We ran MACE-MPA-0 (machine-learned potential) on Sc3HfCd4 [P4/mmm] and found that its shear modulus (Hill average) is 30.82 GPa, its Young's modulus (Hill average) is 80.93 GPa, its elastic constant C11 is 85.59 GPa, its elastic constant C12 is 66.81 GPa, its elastic constant C13 is 64.80 GPa and its elastic constant C33 is 85.45 GPa. When FeCo4Si [C2/m] is calculated with DFT (PBEsol), the density is 8.378 g/cm³, the mean distance to the nearest neighbour is 2.343 Å, the lattice constant a is 8.776 Å, the lattice constant b is 2.784 Å, the lattice constant c is 5.455 Å and the β of the conventional cell is 108.1 °. When SrHfO₃ [Cmcm, orthorhombic] (+1% uniaxial strain along [100]) is calculated with HSE06 hybrid DFT, the calculated smallest direct gap is 4.947 eV, the energy relative to the unstrained cell is 0.454 meV/atom and the uniaxial stress, positive in tension is 0.824 GPa. Experiment gives SrHfO3 (Pnma) a band gap of 6.1 eV (film, spectroscopic ellipsometry). We ran r2SCAN meta-GGA on In₂Ga₅As₅Sb₂ [R3m, rhombohedral] (at 1 GPa) and found that its volume is 25.7 Å³ per atom. We ran SevenNet-l3i5 (machine-learned potential) on Cu3Au-type ZrIr₃ and found that its bulk modulus is 273 GPa. We ran HSE06 hybrid DFT on Ti5In4Ga [P4/mmm] (remark: doubtful: it includes the strain energy of another functional's geometry) and found that its formation energy is -0.29 eV per atom. We ran PBEsol+DMFT on FePdS₂ [P6̄m2, hexagonal] (at 4 GPa) and found that its largest lasting moment of a d shell in the paramagnet is 0.523 μB, its largest instantaneous moment of a d shell is 1.745 μB and its mass enhancement of the quasiparticles is 1.504. We ran HSE03 on Y₅Ti₃N₈ [R3̄m, rhombohedral] (C2/m order with 50% unlike pairs) (remark: doubtful: it includes the strain energy of another functional's geometry) and found that its energy relative to the R-3m order is 0.001 meV/atom.